Computed values

[SevenNet-l3i5 (machine-learned potential)] ZnIn2GeO6 in R-3: bulk modulus K = 130 GPa
[MACE-MPA-0 (machine-learned potential)] Ta2WSi6 in C222: bulk modulus K = 277 GPa
[DFT (PBE)] Ru in Fm-3m: bulk modulus K = 306 GPa [measured: Ru (P63/mmc): bulk modulus 314 GPa (single crystal, 295 K)]
[PET-OMAD-S (machine-learned potential)] hexagonal Na3Sb: bulk modulus K = 20 GPa
[DFT (PBEsol)] WTeO6 in P4/mmm: bulk modulus K = 220 GPa
[PBE+D3(BJ)] La3Pb in Pm-3m: bulk modulus K = 45 GPa
[PET-OMAD-S+D3(BJ) (machine-learned potential)] Sb4S3Se3 in Pm: bulk modulus K = 43 GPa
[MACE-MPA-0 (machine-learned potential)] PtCo3GeS2 in R-3m: bulk modulus K = 112 GPa
[PET-MAD-S 1.6 (machine-learned potential)] La3Pt3As4 in I-43d: bulk modulus K = 92 GPa
[PET-OMAD-S (machine-learned potential)] ordered ZrGeSe0.5S0.5 in P4mm: bulk modulus K = 115 GPa
[DFT (PBEsol)] K2MgO2 in Immm: bulk modulus K = 43 GPa
[PET-MAD-S 1.6 (machine-learned potential)] Ga6P2AsSb3 in Pm: bulk modulus K = 59 GPa